Calculated properties

Mg5PdZn2 (Fmmm), neutral Pd vacancy, 32-atom cell, from the pure elements; DFT-HSE06 (remark: doubtful: it includes the strain energy of another functional's geometry); formation energy: 2.34 eV
ScSe$_{3}$Si, two-dimensional crystal; HISS; calculated largest gap near E$_{F}$: 2.642 eV; calculated energy gap between occupied and unoccupied states: 2.642 eV
NaCdSb (P4/nmm), Cu substituting for Cd, 1 in 8; DFT-r2SCAN; calculated largest gap near E$_{F}$: 0.554 eV; calculated energy gap between occupied and unoccupied states: 0.000 eV
CuPd$_{2}$Sc (I4/mmm, #139), (100) surface plane, 10.1 Å thick; DFT-PBEsol; γ$_{surf}$: 1.82 J/m²
Al$_{2}$C$_{2}$Hf$_{3}$Nb (P3m1, #156), (11$\bar{2}$0) surface plane, 6.4 Å thick; HISS (remark: doubtful: it includes the strain energy of another functional's geometry); γ$_{surf}$: 2.57 J/m²
C$_{2}$Hf$_{4}$N$_{3}$Nb (Cm, #8), H$_\text{C}$ (site 1 of 2), sublattice concentration 1/6; DFT-r2SCAN; density of states N(E) averaged over approximately E$_{F}$ ± 0.4 eV: 0.289 states/eV per atom
Ca$_{2}$ClGe$_{2}$Hf$_{2}$O$_{9}$ (P1, #1), pair in the middle configuration; DFT-PBEsol; E$_{int}$ of the pair (< 0 for attraction): -2.194 eV
AlAs$_{7}$Ga$_{6}$ (I$\bar{4}$m2, #119); DFT-r2SCAN; unit-cell parameter a: 4.012 Å; lattice parameter c: 39.60 Å
AlAs$_{5}$Ga$_{6}$Sb$_{2}$ (P1, #1); optB88-vdW; calculated energy gap between occupied and unoccupied states: 0.000 eV
Cd$_{4}$Pt$_{2}$Sr (P4$_{2}$/mnm, #136), neutral Sr$_\text{Pt}$, 28-atom supercell; MS-PBEl; density of states N(E) averaged over approximately E$_{F}$ ± 0.4 eV: 0.369 states/eV per atom
AgAuCu4I4Br4 (Imm2); PET-OMat-S (machine-learned potential); E$_{form}$: -0.34 eV atom⁻¹
Au$_{3}$In$_{2}$Sn (P2$_{1}$/m, #11), (010) surface plane, 5.8 Å thick; DFT-PBEsol; density of states N(E) averaged over approximately E$_{F}$ ± 0.2 eV: 0.377 states/eV per atom
Cs$_{3}$FO$_{4}$S (P$\bar{4}$3m, #215); DFT-HSE06; unit-cell parameter a: 5.966 Å; theoretical density: 4.018 g/cm3; nearest-neighbor distance averaged over all atoms: 2.145 Å; average nearest-neighbor distance around S (CN = 4): 1.475 Å
BrCl$_{4}$Na$_{5}$ (C2/m, #12); DFT-HSE06; E$_{form}$: -1.90 eV atom⁻¹
monoclinic Ga2S3 (Cc), Sb substituting for Ga (site 1 of 2), 1 in 24; DFT-PBEsol; substitution energy E$_{sub}$: 2.01 eV
TaCoAl2 (P4/mmm), (110) surface, 8.0 Å film; PET-OMat-S (machine-learned potential); γ$_{surf}$: 1.96 J/m²
InS$_{3}$Sc, two-dimensional crystal; DFT-PBEsol; IP: 6.41 eV
Ge$_{2}$O$_{8}$ScTa (I$\bar{4}$m2, #119), Cl$_\text{O}$ (site 1 of 2), sublattice concentration 1/32; DFT-r2SCAN; total magnetic moment per cell: 1 μ_B; maximum spin magnetic moment on a single atom: 0.128 μ_B
Ni$_{2}$Si$_{2}$TaTi (Amm2, #38), (010) surface plane, 3.9 Å thick; DFT-r2SCAN; work function φ: 4.53 eV
AsP$_{3}$Sb$_{2}$ (Cm, #8); r2SCAN-L (remark: doubtful); reciprocal of the direction-averaged inverse hole effective mass: 0.255 mₑ
Ba2SrZn (P4mm), (110) surface, 11.4 Å film; vdW-DF2 (remark: doubtful: it includes the strain energy of another functional's geometry); γ$_{surf}$: 0.32 J/m²
CsMnInCl6 (P312); PBEsol+DMFT; largest persistent d-electron local moment in the paramagnet: 4.873 μ_B; largest unscreened (instantaneous) d-shell local moment: 4.886 μ_B
3R β-CuCNS (R3m), Mn substituting for Cu, 1 in 8; DFT-PBEsol; calculated largest gap near E$_{F}$: 0.863 eV; calculated energy gap between occupied and unoccupied states: 0.000 eV; vs observed: undoped CuCNS (beta, hexagonal (rhombohedral), R3m): band gap 3.6 eV (powder, UV-visible absorption)
BaPt2CuGa4 (R-3m); DFT-r2SCAN; unit-cell parameter a: 4.295 Å; lattice parameter c: 28.92 Å